Calculated properties

compound	space group	system	method	result	measured
HfAuZn	P63/mmc	-	r²SCAN	main component V_zz of the EFG tensor at Hf -0.26 ×10²¹ V/m²; EFG asymmetry parameter η at the Hf site 0.18; absolute value of eQV_zz/h at the hafnium nucleus 21.5 MHz; highest Hf NQR frequency 4.60 MHz; main component V_zz of the EFG tensor at Au -10.9 ×10²¹ V/m²; EFG asymmetry parameter η at the Au site 0.01	-
CrLi4SiO6	No. 5	-	r2SCAN+U shifted to the HSE06 gap	direct absorption onset at α = 10 μm⁻¹ 3.71 eV	-
strontium chromate (SrCrO4)	No. 14	structure relaxed at the r²SCAN level	G0W0 and the Bethe-Salpeter equation, for the lowest exciton, which may be dark or indirect	calculated E_g (optical) 2.57 eV	band gap = 2.44 eV
Al2ZnGeN4	No. 121	-	r²SCAN	max. EO coefficient r_ij 0.17 pm/V; largest product of the cubed refractive index and the Pockels coefficient 1.82 pm/V; maximum n³r/ε with ε along the applied field 0.21 pm/V	-
BCTSe (BaCu2SnSe4)	No. 40	-	GW (G0W0@r2SCAN)	calculated smallest valence-to-conduction band separation at the same k-point 1.56 eV; Z factor at the valence band edge 0.69; Z(CBM) 0.76; calculated E_g^SOC 1.53 eV; calculated direct band gap with SOC 1.53 eV	band gap = 1.72 eV (powder)
α-vanadia	-	structure relaxed with r2SCAN+rVV10	G0W0@r2SCAN	calculated band-gap energy 3.1 eV	band gap = 2.3 eV
RbLi2Ga2B3O9	No. 13	at T = 300 K	r²SCAN	four-phonon share of heat-carrying phonon scattering in per cent 10; percentage of κ_lat carried by phonon coherences 17	-
caesium hydrogen selenate (CsHSeO4)	No. 14	electron carriers	r2SCAN with spin–orbit coupling	thermopower at 900 K for a doping level of 1e+21 cm⁻³ -48 μV/K	-
AuMoTi2	No. 123	-	r²SCAN	main component V_zz of the EFG tensor at Au -27.6 ×10²¹ V/m²; EFG asymmetry parameter η at the Au site 0.00; absolute value of eQV_zz/h at the gold nucleus 365 MHz; highest Au NQR frequency 183 MHz	-
CoCs3O2	No. 62	-	r2SCAN+rVV10	average net Bader charge per Cs atom 0.75 e; average net Bader charge per Co atom 0.37 e; average net Bader charge per O atom -1.31 e	-
MnCuBaS3	No. 63	-	r2SCAN with spin–orbit coupling	μ_orb of Mn (spins ∥ a) -0.003 Bohr magnetons; m_orb(Mn) for M ∥ b -0.003 Bohr magnetons	-
Sr5P2	No. 15	-	r2SCAN+rVV10	enthalpy of formation -0.9 eV/atom	-